PBEsol predicts that TaNi2P2 (P-3m1) has a lowest optical phonon at the zone centre (negative if imaginary) of 146.8 cm⁻¹. AM05 gives Mo3Co3Ag2 (Pmm2) a computed band gap of 0.00 eV. DSH predicts that carbon dioxide (P4_2/mnm) has a computed band gap of 12.11 eV. r2SCAN predicts that low-temperature orthorhombic lanthanum cuprate has a volume of 13.6 Å³/atom. As measured, La2CuO4 (Cmce) has a volume of 13.58 Å³/atom (diffraction). rev-vdW-DF2 predicts that MoReSe2Te2 (P-6m2) has a formation energy of -0.16 eV/atom. rev-vdW-DF2 predicts that ordered Hf0.5Zr0.5VSe4 (P2/m) has a lattice constant a of 6.215 Å, a lattice constant b of 3.594 Å, a lattice constant c of 12.00 Å, a density of 6.215 g/cm³, a mean distance to the nearest neighbour of 2.593 Å and a β of the conventional cell of 90.02 °. BLYP predicts that Ir5Co (Amm2) (90° spiral spin structure) has a net magnetic moment of 0.00 μB/atom. HSE06 predicts that TaTi3V6W2 (R-3m) (R-3m order with 50% unlike pairs) has a density of states within about 0.4 eV of the Fermi level of 1.275 states/eV per atom. PBEsol predicts that Ba2Ir3O8 (C2/m) (remark: doubtful: the average over energy may be far from the value at the Fermi level itself, and can even change the other way) has a density of states within about 0.4 eV of the Fermi level of 0.469 states/eV per atom. PBEsol predicts that Mo2CrN (P6_3/mmc) has a net magnetic moment of 0.26 μB/atom. PET-OMAD-S (machine-learned potential) gives HfMoNb (P4/nmm) a bulk modulus of 136 GPa. HSE06+D3(BJ) predicts that TaNb2MoS8 (Pmm2) has a density of states within about 0.4 eV of the Fermi level of 0.371 states/eV per atom. r2SCAN gives GeSi13 (Cm) a volume of 20.3 Å³/atom. PBEsol gives Ru3Co (Immm) (remark: doubtful: it relaxed to a cell whose proportions differ from the given one's by over 8%) a volume of 12.8 Å³/atom. PET-OMat-S (machine-learned potential) predicts that AuCu2GaS4 (I-42m) has a formation energy of -0.30 eV/atom. PBEsol gives Sr2BiI (Imma) a formation energy of -1.31 eV/atom. OFR2 predicts that Ru5CoNi2 (I4/mmm) (4 GPa) has a net magnetic moment of 0.22 μB/atom. r2SCAN+rVV10 gives Nb4CrCuB4 (P4/m) a volume of 11.4 Å³/atom. TM predicts that Mg2ZnAs2 (Ibam) (under uniaxial strain of +1.5% in the [001] direction) has a volume of 19.3 Å³/atom. r2SCAN gives ordered Ga0.25Al0.75As0.25Sb0.75 (P3m1) a lattice constant a of 4.275 Å, a lattice constant c of 14.09 Å, a density of 4.400 g/cm³ and a mean distance to the nearest neighbour of 2.593 Å. SCAN predicts that molybdenum tetraboride (Immm) has a density of states within about 0.2 eV of the Fermi level of 0.076 states/eV per atom. r2SCAN predicts that BaCu2O2 (I4_1/amd) (+3% biaxial strain in (110), no Poisson relaxation) has a computed band gap of 1.81 eV. MS-B86bl gives ZrSnSi2O8 (I-4) (+3% biaxial strain parallel to (001)) (remark: doubtful) a hole mass (harmonic mean over directions) of 3.434 m_e. MACE-MPA-0+D3(BJ) (machine-learned potential) gives C12H10Cl2ZnN2O4 (P-1) (remark: doubtful: it relaxed to a cell whose proportions differ from the given one's by over 8%) a formation energy of -0.51 eV/atom.